First-principles data

| crystal | space group | system | functional | remark | result | measured |
|---|---|---|---|---|---|---|
| AgSe2 | Pa-3 | (201) surface | r²SCAN+rVV10 | - | surface energy 0.55 J/m² | - |
| thortveitite-type Cd2As2O7 | C2/m | - | hybrid DFT (HSE06) | - | net moment 0.00 μB per atom | - |
| RbIO3 (11-20) | R3m, rhombohedral | - | r²SCAN+rVV10 | - | surface energy 0.38 J/m² | - |
| CaCu2V2O8 | P21/c, monoclinic | - | r²SCAN+U | - | free path beyond which half of the heat is carried at 300 K by the Boltzmann equation in r2SCAN+U 16.7 nm; share of the heat-carrying phonons' scattering that is by four-phonon collisions at 300 K by the Boltzmann equation in r2SCAN+U 16.5 % | - |
| Ti8ON3 | C2/m, monoclinic | - | anisotropic Eliashberg theory in r²SCAN | - | superconducting temperature by anisotropic Eliashberg theory in r2SCAN, with any correction for spin-orbit coupling 9.2 K | - |
| Y4MgAg3 | Pmmm, orthorhombic | - | DFT (r2SCAN) | - | density 5.93 g/cm³; energy above competing phases 14 meV/atom; states at Fermi level 0.70 per eV per atom | - |
| Zr6N | R-3, rhombohedral | - | DFT (r2SCAN) | - | shear modulus 49 GPa; Young's modulus 129 GPa | - |
| V2WMo | Fm-3m, cubic | - | r²SCAN, from the Fermi surface | - | mean plasma frequency 7.74 eV | - |
| LiMgIn | P63/mmc | - | r²SCAN+rVV10 | - | density 3.78 g/cm³; energy above competing phases 67 meV/atom; cohesive energy 2.22 eV/atom; states at Fermi level 0.28 per eV per atom | - |
| Hf6RuBi2 | P-62m | - | DFT (r2SCAN) | - | density 13.50 g/cm³; energy above competing phases 21 meV/atom; cohesive energy 5.81 eV/atom; states at Fermi level 0.61 per eV per atom | - |
| Zn2SnGeAs4 | I-4, tetragonal | - | Boltzmann equation in r²SCAN | - | share of the lattice thermal conductivity that is tunnelling between modes at 300 K by the Boltzmann equation in r2SCAN 0.76 %; ratio of the best direction's lattice thermal conductivity to the worst's at 300 K by the Boltzmann equation in r2SCAN 1.04; lattice thermal conductivity in its worst direction at 300 K by the Boltzmann equation in r2SCAN 15.49 W/(m K); mean width of the phonons, as a share of their frequency, at 300 K by the Boltzmann equation in r2SCAN 0.87 %; mean lattice thermal conductivity in r2SCAN at 300 K 15.7 W/(m K) | - |
| MgCdZn2O4 | I-42m, tetragonal | - | hybrid DFT (HSE06) | - | energy of formation -1.68 eV per atom | - |
| SrFeO4 | I41/a | temperature: 300, mass of: Fe, mass: 101.1 | Boltzmann equation in r²SCAN, with Fe's mass set to 101.1 | without scattering by spins | mean lattice thermal conductivity at 300 K by the Boltzmann equation in r2SCAN, with one element's mass changed 1.89 W/(m K); lattice thermal conductivity in its best direction at 300 K by the Boltzmann equation in r2SCAN, with one element's mass changed 2.17 W/(m K); lattice thermal conductivity in its worst direction at 300 K by the Boltzmann equation in r2SCAN, with one element's mass changed 1.32 W/(m K); ratio of the best direction's lattice thermal conductivity to the worst's at 300 K by the Boltzmann equation in r2SCAN, with one element's mass changed 1.64; mean lattice thermal conductivity with one isotope of each element at 300 K by the Boltzmann equation in r2SCAN, with one element's mass changed 1.89 W/(m K); lattice thermal conductivity along a at 300 K by the Boltzmann equation in r2SCAN, with one element's mass changed 2.17 W/(m K) | - |
| In4SbAs3 | P-43m, cubic | temperature: 300, mass of: Sb, mass: 74.9 | Boltzmann equation in r²SCAN+rVV10, with Sb's mass set to 74.9 | without scattering by electrons | lattice thermal conductivity along b at 300 K by the Boltzmann equation in r2SCAN, with one element's mass changed 17.38 W/(m K); lattice thermal conductivity along c at 300 K by the Boltzmann equation in r2SCAN, with one element's mass changed 17.38 W/(m K) | - |
| MgZnSe2 | Pmn21, orthorhombic | bands: hse06, direction: fastest, kelvin: 300, field: 100, length: 50, height: 0.17 | ensemble Monte Carlo (on r²SCAN's valleys corrected by HSE06, with an input set by hand) | with an input chosen by hand | electron mobility along the field by Monte Carlo 530 cm²/(V s) | - |
| Mg2Au (101) | I4/mcm, tetragonal | - | DFT (r2SCAN) | - | work function 3.83 eV | - |
| V3Te | Pm-3n, cubic | - | r²SCAN, for the best-conducting or the mean polarisation | above a zero of ε1 at 0.65 eV that is too damped to count | energy of the lowest plasmon for the best-conducting or the mean polarisation 20.97 eV | - |
| sulvanite Cu3NbSe4 | P-43m, cubic | - | DFT (r2SCAN) | - | volume 22.7 Å³ per atom | - |
| double perovskite Ba2FeReO6 | - | - | DFT (r2SCAN) | - | energy of formation -2.41 eV per atom | - |
| Ni3TeO6 | R3 | - | DFT (r2SCAN) | - | energy of formation -1.18 eV per atom | formation enthalpy -1265 kJ/mol (powder, 298 K, transpiration vapour pressure) |
| CdGeAsP (103) | I212121, orthorhombic | - | DFT (r2SCAN) | - | surface energy 0.70 J/m² | - |
| Mg2ZrN2 | P-3m1, trigonal | - | DFT (r2SCAN) | - | resistivity at 300 K 16.7 μΩ cm | - |
| MgV5O12 | P1, triclinic | - | r²SCAN+U | without scattering by spins | lattice thermal conductivity along a at 300 K by the Boltzmann equation in r2SCAN+U 2.87 W/(m K); lattice thermal conductivity along b at 300 K by the Boltzmann equation in r2SCAN+U 2.03 W/(m K); lattice thermal conductivity along c at 300 K by the Boltzmann equation in r2SCAN+U 2.11 W/(m K); lattice thermal conductivity in its best direction at 300 K by the Boltzmann equation in r2SCAN+U 2.91 W/(m K); mean lattice thermal conductivity with one isotope of each element at 300 K by the Boltzmann equation in r2SCAN+U 2.28 W/(m K) | - |
| RaMo3O10 | P21/c, monoclinic | - | r²SCANh | - | calculated band gap 3.69 eV | - |